- monoclinic HoRuSi₂ [No. 11]: r²SCAN (remark: −2.32 eV on another face) adsorption energy of CO calculated with the r²SCAN functional -1.36 eV
- tetragonal strontium copper tellurate (Sr₂CuTeO₆) [No. 87]: r²SCAN+rVV10 (remark: the magnetic order is undecided) total magnetic moment per atom 0.1 μB per atom
- tetragonal AgCuCdSiTe₄ (102) [No. 82]: r²SCAN+rVV10 (remark: a learned potential puts a cut that couldn't be used 0.06 J/m² lower) semilocal IP 5.08 eV, depth of the conduction band minimum below the vacuum level in semilocal DFT 4.13 eV
- B33 ZrNi (010) [No. 63], spin-unpolarized: r²SCAN+rVV10 surface energy σ 1.9 J/m2
- rhombohedral Nd₂InTe (10-11) [No. 166]: r²SCAN surface energy σ 0.9 J/m2
- tetragonal Mn₂Fe₃Ge [No. 141]: r²SCAN shear modulus of elasticity 61 GPa, Young's modulus (Y) 158 GPa
- Cd2Si2SbP3 [C2]: r²SCAN+rVV10 formation energy from the elements -0.2 eV per atom
- orthorhombic MnRh₅Zn₆ [No. 71]: r²SCAN crystal density 9.89 g/cc, ΔE vs. competing phases -8 meV per atom, E_coh per atom 3.73 eV per atom, total density of states (TDOS) at EF 0.28 per eV per atom
- monoclinic Mn₄FeGa [No. 8], elements: metals: r²SCAN lowest energy change on exchanging the positions of two dissimilar atoms 0.23 eV
- monoclinic In₃Se₂S₂ [No. 12]: r²SCAN B0 43 GPa
- triclinic Sr₇ZnAl₁₆Si₁₆O₆₄ [No. 1]: DFT-LDA calculated band gap Eg 4.0 eV
- TiV2N [C2221], (201) surface: r²SCAN surface energy σ 2.8 J/m2
- trigonal AgPd₂Se₃ [No. 164], neutral silver-site vacancy: r²SCAN+rVV10 total magnetic moment change ΔM upon vacancy formation 0.00 μB
- tetragonal CuAg [No. 129]: r²SCAN shear modulus of elasticity 29 GPa, Young's modulus (Y) 82 GPa
- cubic Ti₂Ni [No. 227]: DFT-LDA total magnetic moment per atom 0.0 μB per atom
- cubic ordered Ga₀.₈₇₅Al₀.₁₂₅As [No. 216]: HSE calculated SOC-corrected band gap 1.29 eV, crystal density 5.05 g/cc, ΔE vs. competing phases 1 meV per atom
- Ho3TaO7 [C2221]: HSE (remark: without spin-orbit coupling) HSE06 Fermi surface complexity factor for electrons 1.1, minimum eigenvalue of the electron effective mass tensor at the HSE06 level 0.80 mₑ, effective mass m* of electrons along the axis of largest mass from the HSE06 hybrid functional 3.37 mₑ, minimum vertical separation between the two lowest conduction bands near the CBM (HSE06) 0.16 eV, assured electron complexity factor (HSE06) 1.1, assured HSE06 electron DOS effective mass 1.56 mₑ
- Rb2SeCl4 [I4/mmm], (301) surface: r²SCAN surface energy σ 0.1 J/m2
- orthorhombic Y₃Pd₂In₃ (021) [No. 63]: r²SCAN work function Φ 3.4 eV
- tetragonal Ca₂TiPt₇As₃ [No. 119]: r²SCAN total magnetic moment per atom 0.0 μB per atom
- ScIn3S6 [I41/amd]: derived from HSE06, and from the study of doping limits (r²SCAN, against HSE06's band edges) Fermi energy range ΔEF between the two doping limits 1.20 eV
- orthorhombic Ba₁₆PrSc₇Mo₈O₄₈ [No. 69]: r²SCAN+U formation energy from the elements -3.1 eV per atom
- L21 Cu₂MnAl: r²SCAN V/N 13 A^3/atom; vs experimental value: volume = 13.17 Å³/atom (diffraction)
- KP3O8 [Pnma]: r²SCAN crystal density 2.34 g/cc, ΔE vs. competing phases 16 meV per atom, E_coh per atom 5.06 eV per atom
- YCu2Ga3 [C2/m], (11-3) surface: r²SCAN+rVV10 work function Φ 4.2 eV
- orthorhombic yttrium borate (YBO₃) [No. 63]: r²SCAN shear modulus of elasticity 102 GPa, Young's modulus (Y) 256 GPa
- CF4 [C2/c]: r²SCAN+rVV10 B0 10 GPa
- tetragonal Si₃C (111) [No. 115]: r²SCAN surface energy σ 1.1 J/m2
- monoclinic RhSi₁₅C₁₆ [No. 8]: r²SCAN maximum local magnetic moment 0.29 μB, saturation magnetization 0.00 T, lowest energy among non-FM spin configurations, referenced to FM -3 meV per magnetic atom
- triclinic copper metavanadate (CuV₂O₆) [No. 2]: r²SCAN+U, with faces that a learned potential relaxed and DFT didn't energy of formation of a 5 nm nanocrystal based on surface slabs optimised with an ML potential instead of DFT -1.915 eV per atom
- rhombohedral V₅Ga₂C₃ [No. 166], neutral gallium-site vacancy, Ga-rich conditions: r²SCAN energy of formation 2.2 eV
- Ni11Ge2Te4 [P4mm]: r²SCAN+rVV10 formation energy from the elements -0.2 eV per atom